Calculations on BeSiAs₂O₈ (space group P-4, tetragonal) with the RPA on formation and cohesion (on r2SCAN's orbitals) yield a cohesive energy by the RPA of 4.82 eV per atom.
With the RPA on formation and cohesion (on r2SCAN's orbitals), we obtain for half-Heusler IrTiSb a cohesive energy by the RPA of 5.71 eV per atom.
With the RPA on formation and cohesion (on r2SCAN's orbitals), we obtain for Mg₃B₆C₈ (space group C222₁, orthorhombic) a cohesive energy by the RPA of 5.75 eV per atom and a formation energy by the RPA of -0.19 eV per atom.
Calculations on Sr2TiO3 (space group Immm) with the RPA on formation and cohesion (on r2SCAN's orbitals) yield a cohesive energy by the RPA of 5.42 eV per atom.
With the RPA on formation and cohesion (on r2SCAN's orbitals), we obtain for Al₄P₆S₁₈ (space group C2, monoclinic) a cohesive energy by the RPA of 3.59 eV per atom and a formation energy by the RPA of -0.66 eV per atom.
With the RPA on formation and cohesion (on r2SCAN's orbitals), we obtain for Ni₆TiSi (space group P4/mmm, tetragonal) a cohesive energy by the RPA of 4.72 eV per atom.
With the RPA on formation and cohesion (on r2SCAN's orbitals), we obtain for LiPdAg4 (space group C2/m) a cohesive energy by the RPA of 2.81 eV per atom and a formation energy by the RPA of -0.15 eV per atom.
Calculations on C₃HBN (space group P-3m1, trigonal) with the RPA on formation and cohesion (on r2SCAN's orbitals) yield a cohesive energy by the RPA of 6.14 eV per atom and a formation energy by the RPA of -0.47 eV per atom.
With the RPA on formation and cohesion (on r2SCAN's orbitals), we obtain for Mo₂TiN₄ (space group Pnnm, orthorhombic) a cohesive energy by the RPA of 6.04 eV per atom.
Measurements on Mg2Ge (Fm-3m) find a formation enthalpy of -115 kJ/mol (CaF2 type (C1), 298 K). With the RPA on formation and cohesion (on r2SCAN's orbitals), we obtain for antifluorite magnesium germanide a cohesive energy by the RPA of 2.58 eV per atom and a formation energy by the RPA of -0.38 eV per atom.
With the RPA on formation and cohesion (on r2SCAN's orbitals), we obtain for YNiBi (space group Pnma) a cohesive energy by the RPA of 4.35 eV per atom and a formation energy by the RPA of -0.67 eV per atom.
Calculations on Al₄Pt₆PdY (space group I-4m2, tetragonal) with the RPA on formation and cohesion (on r2SCAN's orbitals) yield a cohesive energy by the RPA of 5.57 eV per atom and a formation energy by the RPA of -1.05 eV per atom.
Experimentally, SrC2 (I4/mmm) has a formation enthalpy of -18 kcal/mol (298 K). Calculations on SrC2 (space group Pa-3) with the RPA on formation and cohesion (on r2SCAN's orbitals) yield a cohesive energy by the RPA of 5.44 eV per atom and a formation energy by the RPA of -0.20 eV per atom.
With the RPA on formation and cohesion (on r2SCAN's orbitals), we obtain for TiTaCr (space group Imma) a cohesive energy by the RPA of 5.39 eV per atom.
With the RPA on formation and cohesion (on r2SCAN's orbitals), we obtain for YZrNi2Si2 (space group P63/mmc) a cohesive energy by the RPA of 5.41 eV per atom.
Calculations on PtZr₄Si₄ (space group C2/m, monoclinic) with the RPA on formation and cohesion (on r2SCAN's orbitals) yield a cohesive energy by the RPA of 6.22 eV per atom.
Calculations on Si₂B₁₁P (space group Cmc2₁, orthorhombic) with the RPA on formation and cohesion (on r2SCAN's orbitals) yield a cohesive energy by the RPA of 5.36 eV per atom and a formation energy by the RPA of -0.09 eV per atom.
With the RPA on formation and cohesion (on r2SCAN's orbitals), we obtain for TaTi₂CN₂ (space group Immm, orthorhombic) a cohesive energy by the RPA of 7.00 eV per atom.
With the RPA on formation and cohesion (on r2SCAN's orbitals), we obtain for SnBa₂ (space group Fm-3m, cubic) a cohesive energy by the RPA of 2.96 eV per atom.
With the RPA on formation and cohesion (on r2SCAN's orbitals), we obtain for 2H-silver aluminate a cohesive energy by the RPA of 4.94 eV per atom and a formation energy by the RPA of -2.22 eV per atom.
Calculations on Hf₇Ca₂O₁₆ (space group R-3, rhombohedral) with the RPA on formation and cohesion (on r2SCAN's orbitals) yield a cohesive energy by the RPA of 7.20 eV per atom and a formation energy by the RPA of -3.72 eV per atom.
With the RPA on formation and cohesion (on r2SCAN's orbitals), we obtain for MgB₂C₂ (space group Pbcn, orthorhombic) a cohesive energy by the RPA of 5.58 eV per atom and a formation energy by the RPA of -0.23 eV per atom.
Calculations on Hf₃GeC₂ (space group R-3m, rhombohedral) with the RPA on formation and cohesion (on r2SCAN's orbitals) yield a cohesive energy by the RPA of 7.12 eV per atom and a formation energy by the RPA of -0.94 eV per atom.
Calculations on ScZn₂LiS₄ (space group Pmn2₁, orthorhombic) with the RPA on formation and cohesion (on r2SCAN's orbitals) yield a cohesive energy by the RPA of 3.70 eV per atom and a formation energy by the RPA of -1.39 eV per atom.
With the RPA on formation and cohesion (on r2SCAN's orbitals), we obtain for monoclinic NbTe2 (space group C2/m) a cohesive energy by the RPA of 4.34 eV per atom and a formation energy by the RPA of -0.54 eV per atom.
Calculations on Bi2Te2O7 (space group C2/m) with the RPA on formation and cohesion (on r2SCAN's orbitals) yield a cohesive energy by the RPA of 3.62 eV per atom and a formation energy by the RPA of -1.20 eV per atom.
With the RPA on formation and cohesion (on r2SCAN's orbitals), we obtain for AlFeRh₂ (space group P4/mmm, tetragonal) a cohesive energy by the RPA of 5.36 eV per atom and a formation energy by the RPA of -0.67 eV per atom.
With the RPA on formation and cohesion (on r2SCAN's orbitals), we obtain for Cu₅Ti (space group F-43m, cubic) a cohesive energy by the RPA of 3.48 eV per atom.
Calculations on Zr₄Sc₂O₈Se₂S (space group P-3m1, trigonal) with the RPA on formation and cohesion (on r2SCAN's orbitals) yield a cohesive energy by the RPA of 6.62 eV per atom.
Calculations on TiSc₂Si₃ (space group Cmcm, orthorhombic) with the RPA on formation and cohesion (on r2SCAN's orbitals) yield a cohesive energy by the RPA of 5.05 eV per atom.
In experiments on SiS2 (Ibam), the cohesive energy is 4.21 eV per atom (heats of formation) and the formation enthalpy is -250 kJ/mol (298 K, thermochemical tables). With the RPA on formation and cohesion (on r2SCAN's orbitals), we obtain for SiS2 (space group P21/c) a cohesive energy by the RPA of 4.09 eV per atom and a formation energy by the RPA of -0.78 eV per atom.
With the RPA on formation and cohesion (on r2SCAN's orbitals), we obtain for TiW7 (space group P4/mmm) a cohesive energy by the RPA of 7.99 eV per atom.